Computed values

rev-vdW-DF2 gives Zn substituting for Co in Heusler FeCo2Ge (Fm-3m) (1 in 16) (remark: doubtful) a spin polarisation near the Fermi level of -65.82 %.
optB88-vdW gives a freestanding sheet of HfZrS2Se2 (#6) (1 layer) (remark: doubtful) an electron effective mass of 0.44 m_e.
BEEF-vdW gives the (100) surface of CeS2 (P4/nmm) (12.0 Å film) an ionization potential of 6.63 eV.
HSE06 gives a thin film exposing the (100) face of CoSn2 (about 13 Å thick, with Ge for the outermost Sn) a density of states within about 0.2 eV of the Fermi level of 0.418 states/eV per atom.
r2SCAN predicts that Zr2S3Se (#31) (remark: doubtful: it includes the strain energy of another functional's geometry) has a formation energy of -1.76 eV/atom.
PBEsol predicts that a neutral vacancy on the Si sublattice (site 1 of 2) in SrSi2 (#166) (24-atom cell, Si-rich) has a formation energy of 2.25 eV.
PBEsol gives NaFeGe2O6 (#15) (remark: not the ground state) a largest spin moment on one atom of 3.868 μB. Experiment gives it an ordered moment of 3.857 μB (for Fe, 1.5 K, neutron powder diffraction).
PBEsol gives the (010) surface of LuO2 (C2/m) (3.6 Å film) an electron affinity of 2.23 eV.